Simulation summary

Sn3Si [P-4m2, tetragonal] by PET-OMAD-S (machine-learned potential) → volume 30.6 Å³/atom
Co3PdSi8 [Pmmm] by GFN1-xTB (tight binding) → volume 14.4 Å³/atom
Al5P4As [I-4, tetragonal] by PBE → volume 21.4 Å³/atom
silicon-II, ε_[110] = +2.4%, uniaxial by PET-OMAD-S (machine-learned potential) → volume 15.2 Å³/atom; vs experiment: unstrained Si (Fd-3m): volume 20.02 Å³/atom (300 K, diffraction)